DFT results

At the EAM (force field) level, Ti5AlPb2 (I4/mcm) (remark: doubtful: it relaxed to a cell whose proportions differ from the given one's by over 8%) shows a volume of 22.3 Å3/atom.
At the PET-MAD-S 1.6 (machine-learned potential) level, LiP (P21/c) shows a volume of 15.6 Å3/atom. Experimentally, it has a volume of 15.58 Å³/atom (diffraction).
At the SCAN+rVV10 level, BeZn3Te3S (R3m) (remark: doubtful: the cell isn't fully relaxed) shows a volume of 24.1 Å3/atom.
At the DFT-PBEsol level, TaMo3 (Immm) shows a volume of 15.8 Å3/atom.
At the DFT-PBEsol level, La3MnInS7 (P63) (remark: not the ground state) shows a volume of 22.8 Å3/atom.
According to DFT-PBEsol, Mg2Ni3O8 (C2/m) has a volume of 9.7 Å3/atom.
According to MACE-MPA-0 (machine-learned potential), Ir2PdNi (R-3m) has a volume of 13.8 Å3/atom.
At the DFT-PBEsol level, Ag4TeSeS6 (P1) shows a volume of 21.6 Å3/atom.
At the DFT-r2SCAN level, Sr3Ti2O6 (I4/mmm) shows a volume of 13.9 Å3/atom.
According to DFT-HSE06, Nb3WRh4Ni8 (I4/mmm) has a volume of 12.7 Å3/atom.
According to DFT-HSE06, Cd3Zn2Se2Te3 (Imm2) has a volume of 30.1 Å3/atom.
At the PET-OMAD-S+D3(BJ) (machine-learned potential) level, CaSb2O4 (C2/m) shows a volume of 15.2 Å3/atom.
According to PET-OMat-S (machine-learned potential), Cs5AuAs2 (R-3m) has a volume of 41.8 Å3/atom.
At the B1WC level, Pt4Ag2Se3S3 (P3m1) shows a volume of 19.0 Å3/atom.
According to DFT-PBEsol, Ta5W4Ru (P4/mmm) has a volume of 16.3 Å3/atom.
At the DFT-PBEsol level, PdPt3Si4 (Pm) shows a volume of 14.8 Å3/atom.